α-Sn was studied in PBE, where its bulk modulus equals 36 GPa. As measured, it has a bulk modulus of 43 GPa (diamond cubic (alpha)).
Mg2AsBr in R3m was studied in PBE, where its bulk modulus equals 21 GPa.
B2PAs in P-4m2 was studied in GFN1-xTB (tight binding), where its bulk modulus equals 157 GPa.
Within PBE, hexagonal close-packed Ti is found to have a bulk modulus of 112 GPa. When it is measured, the bulk modulus is 108.4 GPa (α).
cubic Zn4SeO7 in F-43m was studied in PET-MAD-S 1.6 (machine-learned potential), where its bulk modulus equals 136 GPa.
trigonal Co7GeSi in P3m1 was studied in MACE-MPA-0 (machine-learned potential), where its bulk modulus equals 223 GPa.
rhombohedral YSc4N5 in R-3m was studied in PBEsol, where its bulk modulus equals 201 GPa.
Within MEAM (force field), tetragonal NiCoFe2 in P4/mmm is found to have a bulk modulus of 196 GPa.
cubic Sn3Au in Pm-3m was studied in PET-MAD-S 1.6 (machine-learned potential), where its bulk modulus equals 59 GPa.
rhombohedral MgGeO3 in R-3 (lattice parameters set to MgSnO3 values) was studied in PET-MAD-S 1.6+D3(BJ) (machine-learned potential), where its bulk modulus equals 94 GPa. When unstrained MgGeO3 (ilmenite, R-3) is measured, the bulk modulus is 187 GPa.
Within PBE, rhombohedral TiSiC2 in R3m is found to have a bulk modulus of 179 GPa.
tetragonal AlCuNiCo in P4mm was studied in EAM (force field) (remark: doubtful: it relaxed to a cell whose proportions differ from the given one's by over 8%), where its bulk modulus equals 101 GPa.